rhombohedral Hg7Se5Te2 (R3m, #160) ((0001) in-plane biaxial strain of +0.75%) was studied in Stillinger-Weber (force field), where its mean atomic volume equals 29.9 A^3/atom.
Within MACE-MPA-0 (machine-learned potential), tetragonal TaCo3 (I4/mmm, #139) is found to have a mean atomic volume of 12.3 A^3/atom. When TaCo3 (Pm-3m) is measured, the volume is 12.36 Å³/atom (diffraction).
hexagonal PbZnOTe (P63mc, #186) was studied in DFT-PBEsol, where its mean atomic volume equals 22.6 A^3/atom.
TiCoNiCu (Pmmm) was studied in DFT-r2SCAN, where its mean atomic volume equals 11.6 A^3/atom.
rhombohedral HfSn2Se6 (R-3, #148) ((0001) in-plane biaxial strain of +2%) was studied in r2SCAN+D3(BJ), where its mean atomic volume equals 26.9 A^3/atom.
monoclinic SnSiO4 (Cc, #9) was studied in DFT-r2SCAN, where its mean atomic volume equals 16.3 A^3/atom.
tetragonal CaAgAs (I41md, #109) was studied in SevenNet-l3i5 (machine-learned potential), where its mean atomic volume equals 24.6 A^3/atom. Experimentally, CaAgAs (P-62m) has a volume of 21.32 Å³/atom (diffraction).
Within rev-vdW-DF2, trigonal NbSn2PtTe8 (P3m1, #156) is found to have a mean atomic volume of 28.7 A^3/atom.
Within PET-MAD-S 1.6 (machine-learned potential), trigonal Cd3Zn3Se5Te (P3m1, #156) ((0001) in-plane biaxial strain of +0.8%) is found to have a mean atomic volume of 27.0 A^3/atom.
rhombohedral ThBi (R-3m, #166) was studied in DFT-PBEsol, where its mean atomic volume equals 29.9 A^3/atom.
tetragonal TaAg3 (P4/nmm, #129) was studied in PET-MAD-S 1.6 (machine-learned potential), where its mean atomic volume equals 17.5 A^3/atom.
Within DFT-PBEsol, rhombohedral Rb2K2HgP2 (R-3m, #166) is found to have a mean atomic volume of 36.9 A^3/atom.
Within DFT-r2SCAN, SC16 GaAs (-3% uniaxial deformation along [111]) is found to have a mean atomic volume of 20.7 A^3/atom. As measured, unstrained GaAs (F-43m) has a volume of 22.59 Å³/atom (diffraction).
Within DFT-r2SCAN, orthorhombic Ti2Mo5Co (Pmmm, #47) is found to have a mean atomic volume of 15.1 A^3/atom.
monoclinic Sr2SnRuO6 (C2/m, #12) was studied in DFT-r2SCAN, where its mean atomic volume equals 12.8 A^3/atom.
Within PET-OMat-S+D3(BJ) (machine-learned potential), rhombohedral As2Te3 ((0001) in-plane biaxial strain of +1.5%) is found to have a mean atomic volume of 27.4 A^3/atom. Experiment gives unstrained As2Te3 (C2/m) a volume of 28.35 Å³/atom (300 K, diffraction).
Within PET-MAD-S 1.6 (machine-learned potential), PbMgSe2 (C2/m) is found to have a mean atomic volume of 25.0 A^3/atom.
Within LAK, tetragonal Bi2O2Se (I4/mmm, #139) (+1.5% uniaxial deformation along [100]) is found to have a mean atomic volume of 19.7 A^3/atom. In experiments on unstrained Bi2O2Se (I4/mmm), the volume is 18.49 Å³/atom (diffraction).
Within HSE12s, orthorhombic La4PtNi2Pd (Pmm2, #25) is found to have a mean atomic volume of 24.5 A^3/atom.
fluorite-type SiO2 (Fm-3m, #225) was studied in DFT-PBEsol, where its mean atomic volume equals 7.8 A^3/atom. Experiment gives SiO2 (P3221) a volume of 12.55 Å³/atom (diffraction).
rhombohedral Y3ScO6 (R-3, #148) (P = 16 GPa) was studied in DFT-HSE06, where its mean atomic volume equals 12.9 A^3/atom.
monoclinic Zn2LaAuTe4 (P2/m, #10) (P = 2 GPa) was studied in PET-OMat-S (machine-learned potential), where its mean atomic volume equals 26.9 A^3/atom.
rhombohedral COS (R3m, #160) ((10-10) in-plane biaxial strain of +2%) was studied in r2SCAN+rVV10, where its mean atomic volume equals 20.4 A^3/atom.
Within DFT-PBEsol, tetragonal Sr4Bi2O (I4/mmm, #139) is found to have a mean atomic volume of 30.8 A^3/atom.
Within DFT-r2SCAN, L12 LaSn3 is found to have a mean atomic volume of 27.6 A^3/atom. In experiments on it, the volume is 27.34 Å³/atom (diffraction).
tetragonal Ta3Ni4 (I4/mmm, #139) (+2% uniaxial deformation along [100]) was studied in DFT-PBEsol, where its mean atomic volume equals 13.6 A^3/atom.
Within DFT-HSE06, BaLi4Bi2 (R-3m) is found to have a mean atomic volume of 25.9 A^3/atom.
triclinic C16H16N2Se4 (P-1, #2) was studied in r2SCAN+D3(BJ), where its mean atomic volume equals 11.1 A^3/atom.
Within DFT-PBEsol, trigonal SrRh2S6 (P-31m, #162) is found to have a mean atomic volume of 19.3 A^3/atom.
Within DFT-PBEsol, CuCd2GaS4 (I-42m) is found to have a mean atomic volume of 21.4 A^3/atom.
BaSb (P-62m) was studied in PET-MAD-S 1.6 (machine-learned potential), where its mean atomic volume equals 42.9 A^3/atom.
tetragonal TiMo8 (I4/mmm, #139) was studied in PET-OMat-S (machine-learned potential), where its mean atomic volume equals 15.8 A^3/atom.